| Formula | Symmetry | System | Functional | Remark | Result | experiment |
|---|---|---|---|---|---|---|
| Au6CuAl2 | C2/m | +3.6% biaxial strain in the (001) plane, other dimensions held | MACE-MPA-0 (machine-learned potential) | - | energy relative to the unstrained structure 25.63 meV atom⁻¹; mean in-plane stress σ∥ (positive = tensile) 6.037 GPa | - |
| L11 PtCu | R-3m | - | LDA | - | electronic DOS in a window of about ±0.2 eV centered on the Fermi energy 0.437 states/eV per atom; ⟨vF⟩ 7.228 10⁵ m/s; G_VRH 95.60 GPa; isotropic Young's modulus in the Voigt–Reuss–Hill (VRH) scheme 254.8 GPa; C11 454.2 GPa; C12 185.5 GPa | - |
| HgGaCl4 | P-1 | at 4 GPa | GW (G₀W₀@r²SCAN) | - | theoretical energy gap 4.79 eV | - |
| ω-Ti | - | -0.5% strain applied along the [0001] axis | HSE12s | - | V/N 16.9 Å³/atom | unstrained Ti (P63/mmc): volume = 17.66 Å³/atom (diffraction) |
| RbLaSe2 | R-3m | on the lattice of RbLaS2 | PBEsol | - | compression modulus 56 GPa | - |
| MgSc₂SiO₆ | P-6m2 | - | HSE06 | - | ρ_calc 3.696 g/cc; average distance from each atom to its closest neighbor 1.871 Å; unit-cell edge length a 3.331 Å; lattice parameter c 11.14 Å; average Si-site bond length (5 nearest neighbors) 1.806 Å | - |
| HfSnS₂Se₂ | Cm | - | r²SCAN+D3(BJ) | - | heat of formation -1.06 eV/atom | - |
| Li₂SrGeS₃Se | Cm | - | WC | - | conduction-band effective mass 0.40 m_e | - |
| FeCo₈ | I4/mmm | -1% strain applied along the [100] axis | PET-OMat-S (machine-learned potential) | - | V/N 10.9 Å³/atom | - |
| C₈H₄N₂ | P2₁/c | - | r²SCAN+D3(BJ) | - | V/N 11.0 Å³/atom | volume = 11.77 Å³/atom (293 K, diffraction) |
| ScPdGa | P-62m | - | PBEsol | - | V/N 16.8 Å³/atom | - |
| ordered Hg₀.₂Mg₀.₄Zn₀.₄S₀.₂Te₀.₈ | P1 | - | PBEsol | - | V/N 29.0 Å³/atom | - |
| LaTiP₂ | R-3m | - | HSE06 | doubtful: it includes the strain energy of another functional's geometry | heat of formation -1.40 eV/atom | - |
| Ni₂N | Pbcn | - | SevenNet-0 (machine-learned potential) | doubtful: it relaxed to a cell whose proportions differ from the given one's by over 8%; without LO-TO splitting | top zone-centre optical mode 433 cm⁻¹ | - |
| KB₂AsO₆ | R-3 | same cell size and shape as KB₂SbO₆ | HSE06 | - | C33 39.15 GPa; C44 15.83 GPa; ν (Hill average) 0.164 | - |
| Sr₂GaTaO₆ | I4/m | - | WC | doubtful: it includes the strain energy of another functional's geometry | heat of formation -2.85 eV/atom | - |